DFT results

thenardite-type Ag<sub>2</sub>SO<sub>4</sub> by r²SCAN -> a 5.567 angstrom, cell parameter along the b axis 11.027 angstrom, c-axis length 12.489 angstrom [experiment: a = 5.82 Å (oF56, on the paper's own axes)]
alpha-Dy<sub>2</sub>S<sub>3</sub> by r2SCAN+D4 (remark: 4f levels left out) -> computed lowest direct bandgap 1.04 eV [experiment: band gap 1.77 eV (orthorhombic)]
1T-ZrS2 in P-3m1 by r2SCAN+rVV10, harmonic -> highest phonon frequency as q → 0 including the nonanalytic term 350 cm-1
orthorhombic HfPbO<sub>3</sub> in Pbam, no. 55 by vdW-DF3-opt2 -> elastic modulus C<sub>33</sub> 260 GPa, elastic modulus C<sub>44</sub> 73.1 GPa, elastic modulus C<sub>66</sub> 85.3 GPa
α-SnSe in Pnma by MACE-MPA-0 (a learned potential that was trained on PBE), at its own relaxed structure and not DFT's -> E<sub>form</sub> -0.45 eV/atom [experiment: formation enthalpy -21.7 kcal/mol (298 K, hot-zone calorimetry)]
MnCoNiLi<sub>3</sub>O<sub>6</sub> in C2, no. 5 by HSE -> highest phonon frequency as q → 0 including the nonanalytic term 715 cm-1
Sr2AlNbO6 in Fm-3m by r2SCANh -> computed lowest direct bandgap 4.37 eV
fluorite CaF<sub>2</sub> by revTPSS -> computed lowest direct bandgap 7.79 eV [experiment: smallest direct gap 11.7 eV (fluorite, single crystal, Γ15-Γ1 interband transition, above exciton peak, reflection spectra)]
hcp Zn in P6<sub>3</sub>/mmc, no. 194 by GGA-PBEsol -> incompressibility 86 GPa [experiment: bulk modulus 60 GPa]
C40 VSi<sub>2</sub> in P6<sub>4</sub>22, no. 181 by r²SCAN -> volume per atom 12.5 A^3/atom [experiment: volume 12.82 Å³/atom (diffraction)]
Tl2O3 in Ia-3 by r2SCAN0 -> E<sub>form</sub> -0.71 eV/atom [experiment: formation enthalpy -394.6 kJ/mol, or -0.818 eV/atom (Mn2O3 type (D5_3), 298 K)]
GdVO<sub>4</sub> (gadolinium vanadium oxide) in I4<sub>1</sub>/amd, no. 141 by r²SCAN -> E<sub>form</sub> -3.25 eV/atom
thenardite-type Cd<sub>2</sub>SiO<sub>4</sub> by revPBE+D3 -> incompressibility 116 GPa [experiment: bulk modulus 119.5 GPa (by diffraction, on a single crystal)]
chalcopyrite InAgSe<sub>2</sub> by r2SCAN+D3 -> computed bandgap energy 0.41 eV [experiment: band gap 1.18 eV]
L12 Pd3Sn in Pm-3m by r2SCANh -> a 3.991 angstrom [experiment: a = 3.97 Å (cubic (fcc))]
NaI (sodium iodide) in Fm-3m, no. 225 by r²SCAN -> a 6.458 angstrom [experiment: a = 6.47 Å (298 K)]